| compound | symmetry | system | functional | remark | result | lab value |
|---|---|---|---|---|---|---|
| YCu4Si2 | Cmmm | - | r²SCAN | - | r2SCAN square-wire resistivity ρ (w = 8 nm, T = 300 K, any SOC correction included) 16.9 μΩ·cm; Drude relaxation time at 300 K (r2SCAN, with any spin-orbit correction) 15.0 fs; phonon contribution to the resistivity at 77 K from Ziman's formula with the r2SCAN functional and any spin-orbit coupling (SOC) correction 1.32 μΩ·cm; plasma frequency (r2SCAN, with any SOC correction) 6.12 eV; temperature coefficient of the phonon-limited resistivity at 300 K (r2SCAN, with any spin-orbit correction) 0.374 % per K; electrical resistivity anisotropy ratio (max/min) 1.35 | - |
| orthorhombic W2As2O9 | Cmce | - | r2SCANh | - | low-frequency dielectric constant 14.4 | - |
| monoclinic ZnNi2O3(O2) | C2/m | (20-1) facet | r²SCAN | - | electron work function 5.87 eV | - |
| orthorhombic Sc4As3S | Cmmm | - | r²SCAN | - | avg. imaginary dielectric constant from band-to-band transitions (800–2500 nm) 3.97; mean absorption cross section per unit volume of a small sphere in water at wavelengths from 700 to 1350 nm 8.5 μm² per μm³; mean absorption cross section per unit volume of a small sphere in water at wavelengths from 400 to 700 nm 12.2 μm² per μm³ | - |
| rhombohedral Zr3O2 | R-3c | (10-11) facet | r²SCAN | - | electron work function 2.91 eV | - |
| triclinic Ga2Ge4O10(O2) | P-1 | - | r2SCAN+rVV10 | - | magnetic moment 0.00 Bohr magnetons per atom | - |
| triclinic AuIn3O6 | P-1 | (110) facet | r²SCAN | - | surface formation energy 0.78 J/m² | - |
| cubic Ba2ErNbO6 | Fm-3m | - | r2SCAN0 | - | electronic contribution to the dielectric constant 4.02; lowest zone-center optical phonon frequency -40 cm-1; highest Γ-point phonon frequency including LO–TO splitting 844 cm-1 | - |
| orthorhombic Y3BiO7 | Cmcm | - | HSE | - | cell volume per atom 13.7 Å³ per atom | - |
| Mg3ZnTe4 | P-43m | - | HSE | - | calculated smallest valence-to-conduction band separation at the same k-point 2.82 eV | - |
| tetragonal CsNa2AsO4 | I-42m | - | r²SCAN | - | ρ_calc 3.94 g/cm³; energy relative to competing phases 29 meV/atom; cohesive energy (E_coh) 3.98 eV atom⁻¹ | - |
| orthorhombic Ni4GaGe3 | Pmc2_1 | - | G0W0 from r2SCAN | - | G0W0 electron lifetime at 2 eV 9.1 fs; G0W0 electron inelastic scattering length at 2 eV 5.5 nm; G0W0 electron inelastic scattering length at 5 eV 1.5 nm; quasihole lifetime at 2 eV from one-shot GW 5.5 fs; inelastic scattering length of holes at 2 eV in the G0W0 approximation 0.5 nm | - |
| chalcopyrite BeSiAs2 | I-42d | - | HSE06+D3 | - | calculated smallest valence-to-conduction band separation at the same k-point 1.56 eV; calculated Eg (with SOC) 1.45 eV; ρ_calc 4.28 g/cm³; energy relative to competing phases -117 meV/atom | - |
| La2Cd6Sn3 | P-62m | (21-31) surface | r²SCAN | - | surface formation energy 0.74 J/m² | - |
| 1T-ZrTe2 | - | - | r2SCAN, intrinsic part, bands filled at 300 K | - | r2SCAN spin Hall conductivity with spin polarization parallel to the spin current 45 ħ/e S/cm; spin Hall conductivity σSH from the r2SCAN meta-GGA -44 ħ/e S/cm | - |
| tetragonal MgBeTe2 | I-42d | - | r²SCAN | - | elastic shear modulus 23 GPa; Young's modulus 60 GPa | - |
| orthorhombic NdGaO3 | Pnma | - | r2SCANh | 4f levels left out | calculated smallest valence-to-conduction band separation at the same k-point 5.67 eV | smallest direct gap = 6.29 eV (generalized ellipsometry) |
| tetragonal LaZnPO | P4/nmm | - | evGW0 from r2SCAN | - | minimum direct band gap (evGW0) 1.85 eV | band gap = 1.5 eV (approximate) |
| trigonal K3SmSb2O6 | P-3m1 | - | r2SCANh | - | cell volume per atom 19.1 Å³ per atom | - |
| hexagonal Cu5In | P-62m | - | r²SCAN | - | ρ_calc 9.21 g/cm³; energy relative to competing phases 35 meV/atom; cohesive energy (E_coh) 3.63 eV atom⁻¹; DOS(EF) 0.28 per eV per atom | - |
| orthorhombic Cu2ZnSiTe4 | Pmn2_1 | - | r²SCAN | - | λ (r2SCAN, 0.1 holes/atom) 0.26; Allen–Dynes log-average phonon frequency (0.1 holes/atom, r2SCAN) 9.3 meV; superconducting Tc from an anisotropic r2SCAN calculation at a hole concentration of 0.1 per atom 0.0 K; superconducting Tc at 0.1 holes/atom (r2SCAN) 0.0 K | - |
| rhombohedral CaHf(BO3)2 | R-3 | - | PBE0 | - | magnetic moment 0.00 Bohr magnetons per atom | - |
| orthorhombic La2Cu4Zn5 | Fmmm | (110) facet | r²SCAN | - | electron work function 3.41 eV | - |
| Al2GeTe | I-42d | - | strained cells' levels (r2SCAN, without spin-orbit coupling) | - | conduction-band deformation potential 1.9 eV | - |
| Cd3MnTe4 | Pmm2 | - | Boltzmann equation in r2SCAN | without scattering by spins | κL anisotropy (max/min) at 300 K from the r²SCAN phonon BTE 1.11; smallest principal value of the lattice thermal conductivity tensor at 300 K from the Boltzmann transport equation with r²SCAN 4.54 W/m·K; orientationally averaged κ_lat at 300 K from r2SCAN 4.73 W/m·K | - |
| tetragonal Sr3Ge2O7 | I4/mmm | - | r²SCAN | - | maximum directional lattice thermal conductivity at 300 K from the Boltzmann transport equation with r2SCAN 9.08 W/m·K | - |
| Ga2TeS2 | I41md | gap: G0W0, wavelength: 589, thickness: 500 | r²SCAN | - | calculated Kane energy at the minimum direct band gap 0.50 eV | - |
| monoclinic Cr5Se8 | C2/m | - | r2SCAN, for the best-conducting or the mean polarisation | above a zero of ε1 at 0.43 eV that is too damped to count | lowest plasmon excitation energy (polarization-averaged or polarized along the best-conducting direction) 20.22 eV | - |
| orthorhombic Zr4GeN2 | Cmcm | - | r²SCAN | - | r2SCAN square-wire resistivity ρ (w = 8 nm, T = 300 K, any SOC correction included) 49.2 μΩ·cm; Drude relaxation time at 300 K (r2SCAN, with any spin-orbit correction) 9.3 fs; phonon contribution to the resistivity at 77 K from Ziman's formula with the r2SCAN functional and any spin-orbit coupling (SOC) correction 6.52 μΩ·cm; plasma frequency (r2SCAN, with any SOC correction) 3.02 eV; temperature coefficient of the phonon-limited resistivity at 300 K (r2SCAN, with any spin-orbit correction) 0.404 % per K; electrical resistivity anisotropy ratio (max/min) 2.54 | - |
| monoclinic Hg6Si2O7 | C2/m | - | HSE | - | calculated electronic band gap 2.36 eV | - |
| cubic GdRh2 | Fd-3m | - | r²SCAN | - | bulk modulus B 163 GPa | - |
| cubic Li3Zn | Fm-3m | - | r2SCAN+rVV10 | - | formation energy -0.06 eV atom⁻¹ | - |